BaZnPF (P4/nmm) by r²SCAN+rVV10 -> volume 20.0 Å³ per atom [experimental value: volume = 20.42 Å³/atom (293 K, diffraction)]
CsSb2F7 (P2), non-spin-polarized by r2SCAN -> volume 21.6 Å³ per atom [experimental value: CsSb2F7 (C2/c): volume = 18.58 Å³/atom (diffraction)]